DFT results

1. Ni2AsSb in P-6m2: PBEsol density of states within about 0.2 eV of the Fermi energy 0.527 states/eV per atom, average band velocity magnitude at E$_{F}$ 5.775 10⁵ m/s, G$_{VRH}$ 47.29 GPa, Hill-averaged Young's modulus 127.6 GPa, elastic constant C$_{11}$ 199.7 GPa, elastic constant C$_{12}$ 115.7 GPa
2. LaRu3Si2 in P6/mmm: MACE-MPA-0 (machine-learned potential) average volume per atom 17.0 Å³/atom [expt.: LaRu3Si2 (P63/m): volume = 16.55 Å³/atom (diffraction)]
3. TiWSn$_{4}$ in Fdd2, biaxial ε$_{∥}$ = +1.5%, (001) plane: PET-MAD-S 1.6 (machine-learned potential) elastic strain energy 4.955 meV/atom, mean in-plane stress (negative in compression) 2.413 GPa
4. YAg in Pm-3m: WC density of states within about 0.2 eV of the Fermi energy 0.633 states/eV per atom, average band velocity magnitude at E$_{F}$ 5.597 10⁵ m/s, G$_{VRH}$ 32.52 GPa, Hill-averaged Young's modulus 86.13 GPa, elastic constant C$_{11}$ 110.9 GPa, elastic constant C$_{12}$ 67.24 GPa [expt.: C11 = 102.4 GPa (300 K, experiment quoted from Morris et al. 2004), C12 = 54 GPa (300 K, experiment quoted from Morris et al. 2004)]
5. PZT 50/50 (Pb$_{2}$ZrTiO$_{6}$) in Amm2: MACE-MPA-0 (machine-learned potential) (remark: doubtful: it relaxed to a cell whose proportions differ from the given one's by over 8%) G$_{VRH}$ 25.20 GPa, Hill-averaged Young's modulus 66.94 GPa, ν$_{H}$ 0.328, polycrystalline longitudinal sound velocity 3.688 km/s, shear sound speed (polycrystalline) 1.865 km/s, Debye temperature from elastic constants 253.0 K [expt.: PbZr0.5Ti0.5O3 (alloy): shear modulus = 30 GPa (ceramic, sample possibly porous)]
6. SmCo2Al3 in P6/mmm, +1% biaxial strain in the (0001) plane: WC total magnetic moment per atom 1.02 μB/atom
7. HfTaSSe$_{3}$, 2D slab: r2SCAN density of states within about 0.2 eV of the Fermi energy 0.344 states/eV per atom
8. W$_{4}$MoC$_{5}$ in Cm: PBEsol density of states within about 0.2 eV of the Fermi energy 0.162 states/eV per atom
9. MoTiN$_{2}$ in P$\bar{6}$m2: PBE average volume per atom 9.8 Å³/atom
10. MgZn$_{2}$SeTe$_{2}$ in P3m1: revPBE+D3 bulk elastic modulus 46 GPa
11. Ge3C in P-4m2: PET-OMAD-S (machine-learned potential) (remark: without LO-TO splitting) highest Γ-point phonon frequency 564 cm⁻¹
12. Sr$_{2}$ZrTiO$_{6}$ in I4/m, -1.5% uniaxial deformation along [110]: rev-vdW-DF2 computed minimum vertical band gap 2.678 eV
13. NiCu$_{2}$AuSn$_{2}$ in I4mm: PBEsol average volume per atom 16.1 Å³/atom
14. Ni$_{8}$CO in P4/mmm, collinear AFM, moments changing sign from one (100) plane to the next: PBEsol mass density 8.176 g cm⁻³, average nearest-neighbor distance 1.979 angstrom
15. NaAg$_{3}$Cl$_{4}$ in P$\bar{4}$3m: PBE elastic constant C$_{44}$ 4.79 GPa
16. Lu2VCrO6 in P4/mmm: PBE mass density 8.311 g cm⁻³, average nearest-neighbor distance 2.043 angstrom, cell length a 3.779 angstrom, unit-cell edge length c 7.679 angstrom, average distance from the Lu site to its 12 nearest neighbors 2.687 angstrom
17. B$_{6}$N$_{5}$P in R3, biaxial ε$_{∥}$ = -2.4%, (0001) plane: PBEsol cell length a 4.507 angstrom, unit-cell edge length c 13.31 angstrom, mass density 3.529 g cm⁻³, average nearest-neighbor distance 1.579 angstrom, shortest P–X distance (X in the first shell) 1.792 angstrom, maximum first-shell bond length around phosphorus 1.814 angstrom
18. InScN$_{2}$ in P$\bar{4}$m2: LDA computed E$_{g}$ 1.28 eV
19. hafnium silicate (HfSiO$_{4}$) in Cmmm, biaxial ε$_{∥}$ = -1.2%, (001) plane: PBE lowest optical phonon frequency at Γ (imaginary shown as negative) 134.5 cm⁻¹
20. La$_{3}$GdO$_{6}$ in P3m1: MACE-MPA-0 (machine-learned potential) (remark: without LO-TO splitting) highest Γ-point phonon frequency 524 cm⁻¹
21. Ge$_{3}$Si in R$\bar{3}$m: PBEsol computed minimum vertical band gap 0.279 eV
22. lithium manganese arsenate (LiMnAsO$_{4}$) in I$\bar{4}$, +0.8% uniaxial deformation along [001]: PBE (remark: doubtful) harmonic average of the effective mass of holes over crystal directions 8.820 mₑ
23. α-chromium: r2SCAN elastic constant C$_{44}$ 109.9 GPa, ν$_{H}$ 0.285, polycrystalline longitudinal sound velocity 7.880 km/s, shear sound speed (polycrystalline) 4.320 km/s, Debye temperature from elastic constants 641.0 K [expt.: C44 = 100.8 GPa (bcc, single crystal, 298 K, adiabatic), Poisson's ratio = 0.2134 (cubic, 298 K), longitudinal speed of sound = 6.65 km/s (isotropic), transverse speed of sound = 4.01 km/s, Debye temperature = 630 K (bcc)]
24. HfTi$_{2}$N$_{3}$ in P$\bar{3}$m1: PBE+rVV10L (remark: doubtful: it includes the strain energy of another functional's geometry) E$_{f}$ -1.82 eV/atom